Calculations on La at the Sr position in tetragonal Sr4GeS5 in I4, no. 79 (substituted fraction x = 1/16) with r²SCAN yield a mean dopant–neighbour distance over the 6 closest atoms of 2.932 Å.
Calculations on a neutral H interstitial in Ag2SnSb in P21/m (32-atom cell) with r²SCAN yield a maximum host-atom displacement of 0.548 Å.
Calculations on rocksalt potassium chloride in Fm-3m, no. 225 with PET-OMAD-S (machine-learned potential) yield a cell volume per atom of 30.4 Å³/atom. As measured, it has a volume of 31.15 Å³/atom (diffraction).
Calculations on Be at the Cu position in cubic Cu3AsS4 in P-43m, no. 215 (substituted fraction x = 1/12) with r²SCAN yield an energy of substitution of -1.13 eV.